compound; symmetry; case; theory; incompressibility [GPa]; lab value
ordered AlSe₀.₅S₀.₅; R3m; -; LDA; 36; -
Zn5S2Se2Te; I-4m2; -; Stillinger-Weber (force field); 84; -
Sn₂CaPbO₆; P4/mmm; -; LDA; 177; -
ordered In₀.₅Al₁.₅O₃; R-3; -; MACE-MPA-0 (machine-learned potential); 206; -
CdBeSSe; P3m1; -; PBEsol; 63; -
ordered Cd₀.₅Hg₀.₅S; P-4m2; -; PBEsol; 61; -
TiMo; Cmmm; -; PBEsol; 190; -
AlAuY; F-43m; -; PBE; 79; -
alpha-Al; -; -; LDA; 85; bulk modulus = 70 GPa
hcp Pd; -; -; PBE; 167; Pd (phase not stated): bulk modulus = 191.6 GPa (single crystal, 220 K, from cubic single-crystal elastic constants)
akimotoite (MgSiO3); R-3; -; PET-MAD-S 1.6+D3(BJ) (machine-learned potential); 207; bulk modulus = 219 GPa (single crystal, high-pressure single-crystal X-ray diffraction)
Ag; Fm-3m; -; PET-OMat-S (machine-learned potential); 87; bulk modulus = 101 GPa
S; P3121; -; PBE+D3; 14; S (Fddd): bulk modulus = 7.61 GPa (298 K)
Ti₅SnN₈; R-3m; -; MACE-MPA-0 (machine-learned potential); 210; -
PtZrGe; F-43m; -; PBE; 145; -
InSbI₆; R3; -; PET-MAD-S 1.6+D3(BJ) (machine-learned potential); 13; -
Al₃PAsSb; P3m1; -; PBEsol; 68; -
PtAs₂; P-3m1; relaxed from C2/m; rev-vdW-DF2; 86; PtAs2 (cubic pyrite, Pa-3): bulk modulus = 224 GPa (powder, synchrotron X-ray diffraction in diamond anvil cell)
HfGeO₄; I4₁md; -; PBE; 195; HfGeO4 (I41/a): bulk modulus = 242 GPa (high-pressure angle-dispersive powder X-ray diffraction)
YP; Fm-3m; -; r2SCAN; 90; -
ZrTaC₂; P4/mmm; -; MACE-MPA-0 (machine-learned potential); 329; -
Cu2InGaO4; P-3m1; -; WC; 150; -
CrTa₂CN₂; P-6m2; -; PET-OMat-S (machine-learned potential); 277; -
As₂STe₂; R3m; -; PET-OMAD-S+D3(BJ) (machine-learned potential); 59; -